Simulation summary

According to r2SCAN+U, neutral Vac(O) in MgVO3 [Cmcm, #63] (μ_O at the O-rich limit) has a defect formation energy of 5.84 eV. At the r2SCAN+rVV10 level, LuRhPo [F-43m, #216] shows a calculated density of 11.64 g cm⁻³, an energy above the convex hull of competing phases of -18 meV per atom, a cohesion energy of 5.23 eV atom⁻¹ and an electronic DOS g(E_F) of 0.05 per eV per atom. According to the study of a defect (r2SCAN+rVV10, against HSE06's band edges), H(i) in Cs2CdBr6 [P2/m, #10] has an E_f(defect) at E_F = (E_V + E_C)/2 for the most favorable chemical potentials of 0.12 eV. According to DFT-r2SCAN, Si: silicon with 1 Li and 1 H added, and 1 Si removed, in charge state −2, structure 10f890 has a ΔE vs. initial structure of -0.92 eV. Experiment gives ZnSnAs2 (I-42d) a band gap of 0.7 eV (polycrystal, thermal gap from Arrhenius slope of high-temperature conductivity). At the HSE06+D3 level, chalcopyrite zinc tin diarsenide shows a calculated band gap of 0.91 eV. According to r2SCAN+rVV10, against HSE06's band edges, H(i) in Rb2AgRhCl6 [P-3m1, #164] has a deepest defect level measured from the nearest band edge of 1.32 eV, a donor energy level below the bottom of the conduction band of 1.45 eV and an acceptor ionization energy of 1.32 eV. At the r2SCAN+rVV10 level, α-lead(II) orthovanadate shows a calculated density of 7.36 g cm⁻³, an energy above the convex hull of competing phases of -10 meV per atom and a cohesion energy of 5.34 eV atom⁻¹. According to r2SCAN+rVV10, cubic perovskite caesium calcium fluoride (spin polarization neglected) has a calculated band gap of 8.08 eV. At the DFT-r2SCAN level, rhombohedral lanthanum aluminum oxide (gap: HSE06, wavelength: 589, thickness: 500) shows a calculated Kane energy at the minimum direct band gap of 0.02 eV. At the DFT-r2SCAN level, K3RhCl6 [P21/c, #14] shows a magnetic moment of 0.00 Bohr magnetons per atom. At the VASP (PBEsol) level, 4H-SiC, doped with 10^17 cm⁻³ Al, grown at 2000 °C with anion share 0.5 and 10^−1 bar of hydrogen, annealed at 1200 °C (remark: hydrogen from H2 or its compound with the anion, whichever gives it the lower chemical potential) shows a log10 of the hole concentration in cm⁻³ of 16.73, a log₁₀(compensating charge density/cm⁻³) of 14.73 and a supersaturation Δμ of -2.01 eV. According to VASP (PBE), the WC/2.3 nm HfO2/0.5 nm SiO2 gate stack (cap plane: 1 Y, O plane: 3 N) has a Vth of 0.419 V, a log₁₀ J_g of -5.62 A/cm² and a WF_eff of 4.62 eV. According to DFT-PBE, AcPt (221) [Pm-3m, #221] has a surface energy γ of 0.70 J/m2. At the DFT-PBEsol level, TiRe2Os3C2 [P-6m2] shows a magnetic moment of 0.00 Bohr magnetons per atom. At the r2SCAN+rVV10 level, Sr3SnSe4 [I-43m, #217] shows a calculated density of 4.87 g cm⁻³, an energy above the convex hull of competing phases of 36 meV per atom and a cohesion energy of 4.39 eV atom⁻¹. At the DFT-PBE level, KZrS2 [R-3m] shows a formation energy of -1.53 eV atom⁻¹.